RbF (space group Cmcm); DFT (r2SCAN); volume 19.9 A^3/atom; vs measured: RbF (Fm-3m): volume = 22.43 Å³/atom (diffraction)
MnAlSi2 (space group P21/c); DFT (r2SCAN); volume 13.6 A^3/atom
InAlO (space group #14); DFT (r2SCAN); volume 15.9 A^3/atom
Zn₂GaO₃(NO₃) (space group #2); r2SCAN+rVV10; volume 11.3 A^3/atom